Computed values

| Crystal | Space group | System | Method | Remark | Result | measured |
|---|---|---|---|---|---|---|
| CrAgSeTe | R3m | - | SevenNet-0 (machine-learned potential) | - | G_H 8.29 GPa; isotropic Young's modulus in the Voigt–Reuss–Hill (VRH) scheme 23.67 GPa; c11 70.92 GPa; c12 41.22 GPa; c13 42.20 GPa; c33 105.7 GPa | - |
| TaAuO4 | P2/c | - | DFT-PBE | - | density 9.454 g/cm3; average nearest-neighbor distance ⟨d_NN⟩ 1.967 Å; cell parameter a 4.854 Å; b 6.141 Å; c 5.225 Å; lattice parameter β (conventional cell) 94.60 degrees | - |
| HfMoN2 | P-3m1 | +1.6% biaxial strain in the (10-10) plane, other dimensions held | DFT (r2SCAN) | doubtful: the k-mesh, or the interpolation on it, may be too coarse | DOS within ~0.2 eV of E_F 0.276 states/eV per atom; ⟨v_F⟩ 3.487 10⁵ m/s | - |
| PtHf3 | P63/mmc | - | DFT-PBE | - | DOS within ~0.2 eV of E_F 1.007 states/eV per atom | - |
| PbSi5C5Sn | P3m1 | - | DFT-PBE | doubtful | DOS within ~0.4 eV of E_F 0.152 states/eV per atom | - |
| AlCu | Pm-3m | - | EAM (force field) | - | cell volume per atom 14.0 A^3/atom | AlCu (C2/m): volume = 14.03 Å³/atom (diffraction) |
| MnBi | P63/mmc | - | LDA (VWN) | - | magnetic moment per atom 1.66 μ_B/atom | saturation moment per atom = 1.92 μB (NiAs type, low-temperature phase) |
| double perovskite MoFeBa2O6 | Fm-3m | uniaxial strain ∥ [111]: +0.75% | DFT-PBEsol | - | cell volume per atom 13.1 A^3/atom | unstrained MoFeBa2O6 (Fm-3m): volume = 13.13 Å³/atom (diffraction) |
| SnSi7C8 | Pm | shear strain of +4.5% between the [010] and [001] directions | DFT (r2SCAN) | without LO-TO splitting | top zone-centre optical mode 927 cm-1 | - |
| Fe5Co2 | Fmmm | - | DFT-PBEsol | - | cell volume per atom 10.9 A^3/atom | - |
| marcasite-type NiSb2 | - | (010) biaxial strain, ε = +1.6% | DFT (r2SCAN) | - | DOS within ~0.2 eV of E_F 0.389 states/eV per atom; E(ε) − E(0) 6.713 meV/atom; mean in-plane normal stress in the tension-positive convention 3.030 GPa | - |
| BiMnO3 | P4mm | at 6 GPa | DFT (LDA) | - | DOS within ~0.2 eV of E_F 0.270 states/eV per atom; spin polarization near E_F -13.41 %; maximum local spin moment 3.520 Bohr magnetons | BiMnO3 (monoclinic perovskite, C2) at ambient pressure: ordered moment = 3.2 μB (for Mn, 20 K, neutron powder diffraction) |
| Sc2GaN3 | P-3m1 | - | PBEsol0 | - | calculated band gap 2.53 eV | - |
| CuMgSe2 | R3m | -2% uniaxial strain along [0001] | DFT-PBEsol | - | cell parameter a 4.014 Å; c 19.52 Å; density 4.496 g/cm3; average nearest-neighbor distance ⟨d_NN⟩ 2.416 Å; shortest center-to-vertex distance in the Cu coordination polyhedron 2.382 Å; distance from copper to the furthest atom in its first coordination sphere 2.393 Å | - |
| CrWCN | I-4m2 | - | DFT-PBEsol | - | ΔH_f -0.10 eV per atom | - |
| WSe2 | - | 2D sheet, biaxial in-plane strain ε = +1% | GFN1-xTB (tight binding) | without LO-TO splitting | top zone-centre optical mode 306 cm-1 | - |
| Sn5C4Ge | R3m | - | PET-OMat-S (machine-learned potential) | doubtful: it includes the strain energy of another functional's geometry | ΔH_f 0.74 eV per atom | - |
| ZnTe | Cmcm | in the unit cell of MnTe | WC | doubtful | DOS within ~0.4 eV of E_F 0.249 states/eV per atom | - |
| SiCoGe | P-62m | - | DFT-PBEsol | - | calculated band gap 0.00 eV | - |
| antiperovskite InSc3N | Pm-3m | (001) biaxial strain, ε = -3% | DFT-PBE | - | lowest zone-center optical phonon frequency (negative if imaginary) 152.4 cm-1 | - |
| Ba3P | P63/mcm | - | DFT (LDA) | without LO-TO splitting | top zone-centre optical mode 260 cm-1 | - |
| Ga5P3As2 | R3m | - | GFN1-xTB (tight binding) | - | cell volume per atom 23.0 A^3/atom | - |
| SnRbClI2 | P4/mmm | P = 4 GPa | DFT-PBE | - | cell parameter a 5.949 Å; c 5.271 Å; density 4.392 g/cm3; average nearest-neighbor distance ⟨d_NN⟩ 3.039 Å | - |
| Al3P2As | P3m1 | (0001) biaxial strain, ε = -2.4% | DFT-PBEsol | - | cell volume per atom 20.5 A^3/atom | - |